Computed values

## Sc4HfTiIr6 [C2/m]
PET-OMAD-S (machine-learned potential) results
bulk modulus: 178 GPa

## In3Ga3P4Sb2 [P3m1]
PET-MAD-S 1.6 (machine-learned potential) results
bulk modulus: 60 GPa

## AuIn2Cu2Sb [R-3m]
HSE results
remark: doubtful: it includes the strain energy of another functional's geometry
formation energy per atom: -0.08 eV per atom

## TaNiCu2 [P4/mmm]
PET-OMat-S (machine-learned potential) results
bulk modulus: 172 GPa

## ordered PtSe1.2Te0.8 [P3m1]
BEEF-vdW results
average volume per atom: 23.8 Å³/atom

## Ti2PtAl3 [Cmmm]
GGA-PBEsol results
speed of sound (longitudinal, polycrystalline): 6.038 km s⁻¹
transverse sound velocity vt of the polycrystalline aggregate: 3.367 km s⁻¹
θD^el: 451.0 K

## Sc6O [P-31m], at 1 GPa
optB88-vdW results
DOS within ~0.2 eV of EF: 1.481 states/eV per atom

## HfZrIn [P63/mmc]
GGA-PBEsol results
DOS within ~0.4 eV of EF: 0.983 states/eV per atom
Hill-averaged shear modulus GH: 52.18 GPa
modulus of elasticity (Hill average): 135.5 GPa
elastic constant C11: 188.9 GPa
elastic constant C12: 100.5 GPa
elastic constant C13: 56.67 GPa

## Zr4SiC2Sb [P-6m2]
r²SCAN results
DOS within ~0.2 eV of EF: 0.451 states/eV per atom

## In2SbPS6 [Pmn21]
PET-OMAD-S (machine-learned potential) results
remark: without LO-TO splitting
highest phonon wavenumber at q = 0 (without LO–TO splitting): 473 cm-1

## wurtzite ZnTe [P63mc]
GW (G₀W₀@PBE) results
computed band gap: 2.29 eV
experiment: ZnTe (P63mc): band gap 2.3 eV (nanostructure, micro-photoluminescence of single nanowires at room temperature)

## Ti2SnN [R-3m]
rVV10 results
DOS within ~0.2 eV of EF: 0.756 states/eV per atom
average vF: 3.633 10⁵ m/s

## TaWCo4 [Cmmm]
GGA-PBEsol results
remark: doubtful: the cells may differ in a second way, such as a distortion that only some of them made, so their differences needn't come from the stated change; without LO-TO splitting
highest phonon wavenumber at q = 0 (without LO–TO splitting): 243 cm-1

## GeC (germanium carbide) [P-6m2], -1% biaxial strain in the (0001) plane
r²SCAN results
lattice parameter a: 3.188 Å
c: 10.84 Å
volumetric mass density: 5.892 g/cc
mean distance to the closest neighbouring atom: 1.877 Å
shortest C–neighbor distance in the first coordination shell: 1.609 Å
distance from C to its farthest first-shell neighbor: 1.971 Å

## Si5C3 [R3m], -2% uniaxial strain along [0001]
r²SCAN results
DOS within ~0.2 eV of EF: 0.141 states/eV per atom
ΔE vs. the undeformed cell: 6.131 meV atom⁻¹
uniaxial stress (tension positive): -7.638 GPa

## HfAgGa2 [P4/mmm], on the lattice of NbAgGa2
SCAN results
remark: doubtful
average vF: 7.658 10⁵ m/s